DFT results

| Compound | Symmetry | System | Functional | Remark | ω_max(Γ) [1/cm] | lab value |
|---|---|---|---|---|---|---|
| monoclinic LiCo2AlO4 | C2/m | - | rigid-ion Morse (force field) | without LO-TO splitting | 756 | - |
| VFe2Al | Fm-3m | -2% biaxial strain in the (110) plane | SevenNet-l3i5 (machine-learned potential) | without LO-TO splitting | 392 | - |
| NaCl-type ScBi | - | - | PBEsol | without LO-TO splitting | 197 | - |
| trigonal HgTe | P3_221 | - | rev-vdW-DF2 | without LO-TO splitting | 159 | HgTe (zinc blende, F-43m): highest zone-centre phonon = 116 cm⁻¹ (film, 1.5 K, resonant Raman scattering) |
| CuPt-ordered InGaSb2 | - | - | PET-OMat-S (machine-learned potential) | without LO-TO splitting | 193 | - |
| rock-salt TiN | Fm-3m | -1% uniaxial strain along [001] | PET-OMat-S (machine-learned potential) | without LO-TO splitting | 513 | - |
| tetragonal NaAlSi | P4/nmm | -1% isotropic strain within the (110) plane | PBE | without LO-TO splitting | 397 | - |
| monoclinic LaScTa2O8 | P2 | - | SevenNet-l3i5 (machine-learned potential) | without LO-TO splitting | 781 | - |
| H2MnO2 | - | sheet, +2% biaxial strain in its plane | PW91 | without LO-TO splitting | 3646 | - |
| In2NSb | P-4m2 | - | PBE | without LO-TO splitting | 373 | - |
| rhombohedral Li2TaSbO6 | R3 | - | PBE | without LO-TO splitting | 822 | - |
| monoclinic Na4B2O5 | C2/c | +2% isotropic strain within the (100) plane | PBE | without LO-TO splitting | 1322 | - |